Computed values

| crystal | symmetry | system | expt. | theory | remark | result |
|---|---|---|---|---|---|---|
| Mo₂Se₃Te | Pmm2 | -2.25% (010) biaxial strain | - | LDA | - | hole mass (harmonic mean over directions) 0.623 m_e |
| nitratine (NaNO3) | R-3c | - | - | PBE | doubtful | hole mass (harmonic mean over directions) 7.067 m_e |
| AlB₃N₄ | P6̄m2 | at 6 GPa | - | rev-vdW-DF2 | - | hole mass (harmonic mean over directions) 1.272 m_e |
| MgZnSe₂ | R3m | - | - | PBEsol | - | hole mass (harmonic mean over directions) 0.306 m_e |
| LiLaMo₂O₈ | I4̄ | - | - | LAK | doubtful | hole mass (harmonic mean over directions) 2.264 m_e |
| BaPbZr₂O₆ | I4mm | - | - | PBEsol | doubtful | hole mass (harmonic mean over directions) 1.095 m_e |
| YScIn₂O₆ | P3̄m1 | - | - | PBEsol | doubtful | hole mass (harmonic mean over directions) 1.305 m_e |
| anatase HfO2 | I41/amd | +0.5% biaxial strain in the (001) plane | - | r2SCAN | doubtful | hole mass (harmonic mean over directions) 1.744 m_e |
| YSc₂InN₄ | P4/mmm | - | - | r2SCAN | - | hole mass (harmonic mean over directions) 0.392 m_e |
| CuInBr₄ | C2/m | same cell size and shape as CuGaBr₄ | - | LDA | doubtful: the gap is so narrow that the bands may be inverted | hole mass (harmonic mean over directions) 1.237 m_e |
| CaSrSn₂O₆ | P4/mmm | at 6 GPa | - | TPSS | doubtful | hole mass (harmonic mean over directions) 0.984 m_e |
| Ba₂ZnTeO₆ | Fm3̄m | - | - | BLYP | doubtful | hole mass (harmonic mean over directions) 1.267 m_e |
| Ga₂Se₃ | P6₁22 | at 3 GPa | - | PBEsol | - | hole mass (harmonic mean over directions) 0.520 m_e |
| cubic perovskite PbSnO₃ | - | - | - | LDA (VWN) | doubtful | hole mass (harmonic mean over directions) 1.355 m_e |
| W₃MoS₈ | Imm2 | -1% (010) biaxial strain | - | PBE+D3(BJ) | - | hole mass (harmonic mean over directions) 0.702 m_e; energy relative to the unstrained cell 3.483 meV/atom; mean in-plane stress, positive in tension -3.094 GPa |
| CdZnTe₂ | R3m | - | - | PBEsol | - | hole mass (harmonic mean over directions) 0.159 m_e |
| Na₂Hf₃Cl₈ | R3m | same cell size and shape as Na₂Ti₃Cl₈ | - | PBEsol | doubtful: the gap is so narrow that the bands may be inverted | hole mass (harmonic mean over directions) 1.495 m_e |
| PbBiFeTiO6 | Imm2 | -0.5% biaxial strain in the (100) plane | - | r2SCAN | - | hole mass (harmonic mean over directions) 0.538 m_e; largest spin moment on one atom 4.022 μB; energy relative to the unstrained cell 0.590 meV/atom; mean in-plane stress, positive in tension -1.010 GPa |
| 1T-HfSe₂ | P3̄m1 | +3% (0001) biaxial strain | - | PBE+D3(BJ) | doubtful | hole mass (harmonic mean over directions) 0.427 m_e |
| HfZrO₄ | Pmmm | - | - | LDA | - | hole mass (harmonic mean over directions) 1.931 m_e |
| SnSi₅ | Imm2 | at 1 GPa | - | optB86b-vdW | - | hole mass (harmonic mean over directions) 0.192 m_e |
| Cd₂Be₂ZnTe₅ | R3m | - | - | PBEsol | - | hole mass (harmonic mean over directions) 0.270 m_e |
| ferroelectric LiTaO₃ | R3c | - | - | PBEsol | doubtful | hole mass (harmonic mean over directions) 1.820 m_e |
| GaAlO₃ | R3̄c | - | - | PBEsol | - | hole mass (harmonic mean over directions) 0.788 m_e |
| Pb₃ZrTi₂O₉ | P4mm | +0.75% (001) biaxial strain | - | PBE | - | hole mass (harmonic mean over directions) 0.594 m_e |
| ScAlO₃ | Cm | -2.4% [001] uniaxial strain | - | PBEsol | - | hole mass (harmonic mean over directions) 2.829 m_e; energy relative to the unstrained cell 2.896 meV/atom; uniaxial stress, positive in tension -3.133 GPa |
| SnGeSiS₆ | Cc | -2% (001) biaxial strain | - | r2SCAN | doubtful | hole mass (harmonic mean over directions) 1.104 m_e |
| WS₂ | P6₃/mmc | [11̄00] axis strained by +1.5%, remaining dimensions unchanged | WS2 (single-layer 2H, P63/mmc): hole mass = 0.45 m_e (monolayer, doped, 85 K, ARPES) | GFN1-xTB (tight binding) | - | hole mass (harmonic mean over directions) 0.625 m_e; energy relative to the unstrained cell 2.355 meV/atom; uniaxial stress, positive in tension 2.896 GPa |
| SnSi2O6 | C2 | - | - | rev-vdW-DF2 | - | hole mass (harmonic mean over directions) 2.784 m_e |
| TaNbO₅ | P2/m | +0.75% (001) biaxial strain | - | PBEsol | doubtful | hole mass (harmonic mean over directions) 2.054 m_e |
| CsKGe2Br6 | Pm | on the lattice of CsRbGe2Br6 | - | r2SCAN | doubtful | hole mass (harmonic mean over directions) 2.613 m_e |
| TaIrO4 | P21/c | at 5 GPa | - | r2SCAN | doubtful | hole mass (harmonic mean over directions) 1.158 m_e |